BAl4P4As in #160 / r²SCAN / cell volume per atom: 19.2 Å3/atom
TiCaBr5 in #15 / N12 / cell volume per atom: 31.5 Å3/atom
Zn3Cu4 in #71, at 7.5 GPa / HSE / cell volume per atom: 12.2 Å3/atom
cubic GaMn3 in #225, at 6 GPa / SevenNet-l3i5 (machine-learned potential) / cell volume per atom: 11.4 Å3/atom
Nb5Se2 in I4/mmm / rVV10 / cell volume per atom: 19.6 Å3/atom
dimanganese boride (Mn2B) in #140, +3% biaxial strain parallel to (001) / r²SCAN / cell volume per atom: 8.9 Å3/atom [measured: unstrained Mn2B (I4/mcm): volume = 9.29 Å³/atom (diffraction)]
PbCs2F2Br4 in #139 / PET-MAD-S 1.6 (machine-learned potential) / cell volume per atom: 34.0 Å3/atom
RaAgSF in P4/nmm, -1.5% uniaxial strain along [001] / r²SCAN / cell volume per atom: 22.3 Å3/atom
HfZr in P-6m2 / GGA-PBEsol / cell volume per atom: 22.0 Å3/atom
PdHfZr2Si4 in #6, +3.6% strain applied along the [100] axis / GGA-PBEsol / cell volume per atom: 16.7 Å3/atom
Cu2Pd3 in #166 / EAM (force field) / cell volume per atom: 13.8 Å3/atom
PtTiGe2 in #26, +1.5% strain applied along the [010] axis / PET-OMat-S (machine-learned potential) (remark: doubtful: it relaxed to a cell whose proportions differ from the given one's by over 8%) / cell volume per atom: 17.1 Å3/atom